Computed values

tetragonal NbON (#109); SCAN; volume per atom: 13.1 Å³ per atom [measured: NbON (P21/c): volume 10.65 Å³/atom (diffraction)]
Nb2Ni (I4/mcm), (211) surface, no spin; r²SCAN; work function φ: 4.29 eV